Calculations on hexagonal LaPdSi [P-6m2] (under uniaxial strain of -2.4% in the [1-100] direction) with AM05 yield a V/N of 21.6 Å³ per atom.

With PBEsol, we obtain for trigonal CaScCu2Ga2 [P-3m1] a V/N of 18.0 Å³ per atom.

Calculations on orthorhombic ferric niobate [F222] with r2SCAN+rVV10 yield a V/N of 12.2 Å³ per atom. In the lab, FeNbO4 (P2/c) shows a volume of 10.82 Å³/atom (diffraction).

Calculations on epsilon-dititanium nitride with r2SCAN+SOC yield a V/N of 12.3 Å³ per atom. Measurements on it find a volume of 12.37 Å³/atom (diffraction).

Calculations on tetragonal CaSnS2 [P4/mmm] with HSE06 yield a V/N of 23.9 Å³ per atom.

Calculations on 1T-tantalum(IV) selenide (under uniaxial strain of -2% in the [1-100] direction) with LDA yield a V/N of 20.1 Å³ per atom. Measurements on unstrained TaSe2 (P63/mmc) find a volume of 21.75 Å³/atom (diffraction).

Calculations on orthorhombic Ca2PdNiZn [Imm2] (pressure: 20 GPa) with vdW-DF-cx yield a V/N of 16.2 Å³ per atom.

Calculations on hexagonal ZrNi6P4 [P-6m2] with PBEsol yield a V/N of 11.7 Å³ per atom.

With TM, we obtain for rhombohedral InGa2Al2N5 [R3m] a V/N of 11.8 Å³ per atom.

With r2SCAN, we obtain for orthorhombic Ga4AlAs2P3 [Imm2] a V/N of 21.3 Å³ per atom.

Calculations on Nb3B4 [Immm] with optB88-vdW yield a V/N of 10.5 Å³ per atom. Measurements on Nb3B4 (Immm) find a volume of 10.97 Å³/atom (diffraction).

With SevenNet-0 (machine-learned potential), we obtain for tetragonal BaGaGeF [P4/nmm] a V/N of 22.9 Å³ per atom.

Calculations on NaMnSe2 [I-4m2] with LDA yield a V/N of 21.2 Å³ per atom.

Calculations on Ba3Cu2AgO6 [C2/m] with MACE-MPA-0 (machine-learned potential) yield a V/N of 16.3 Å³ per atom.

Calculations on rhombohedral ordered In0.625Al0.375As [R3m] with PBEsol yield a V/N of 26.1 Å³ per atom.

Calculations on Y3GaAlN5 [R3m] with HSE06 yield a V/N of 15.1 Å³ per atom.